Calculated properties

crystal, symmetry, system, method, result, measured
SrCuBiSe₃, #11, -, HSE, theoretical minimum direct energy gap 1.552 eV, -
Al4N3As, R-3m, -, GGA-PBEsol, heat of formation -0.80 eV atom⁻¹, -
rhombohedral BaTiO₃, -, +1.6% biaxial strain in the (11-20) plane, HISS, theoretical energy gap 4.80 eV, "unstrained BaTiO3 (tetragonal, P4mm): band gap = 3.3 eV"
PbCu₂O₂, #141, -, MACE-MPA-0 (machine-learned potential), atomic volume 15.4 A^3/atom, PbCu2O2 (C2/c): volume = 15.08 Å³/atom (diffraction)